{"formula": "MnP-type platinum monogermanide", "sg": "Pnma", "observed": "band gap = 0 eV (a metal, no gap)", "xc": "DFT-LDA", "calculated band gap [eV]": 0.00}
{"formula": "(10-10) wurtzite SiGe surface", "case": "13.5 Å layer with hydrogen surface passivation", "observed": "Si0.5Ge0.5 (alloy, amorphous): optical gap = 1.43 eV (film, hydrogenated a-Si,Ge:H, about 50 at.% Ge, magnetron sputtered, Tauc plot)", "xc": "DFT (PBEsol)", "calculated band gap [eV]": 0.61}
{"formula": "platinum disulphide", "sg": "P-3m1", "case": "nanosheet, 1 layer thick", "observed": "PtS2 (1T layered, P-3m1): band gap = 1.03 eV (few layers, film, 3.8 nm, 77 K, STS)", "xc": "optB88-vdW", "calculated band gap [eV]": 1.76}
{"formula": "molybdenum", "case": "(110) slab, thickness ≈ 9 Å", "xc": "r2SCAN meta-GGA", "calculated band gap [eV]": 0.00}
{"formula": "aluminium nitride", "sg": "F-43m", "observed": "band gap = 5.34 eV (zincblende)", "xc": "DFT (PBE)", "calculated band gap [eV]": 3.30}
{"formula": "gamma-TiCu", "sg": "P4/nmm", "case": "(101) surface, 11.1 Å film", "xc": "r2SCAN meta-GGA", "calculated band gap [eV]": 0.00}
{"formula": "(001) PtSn4-type Sn4Ir surface", "case": "12.6 Å slab", "observed": "bulk Sn4Ir (I41/acd): band gap = 0 eV (a metal, no gap)", "xc": "rev-vdW-DF2", "calculated band gap [eV]": 0.00}
{"formula": "K4Cs", "sg": "C2/m", "xc": "WC", "calculated band gap [eV]": 0.00}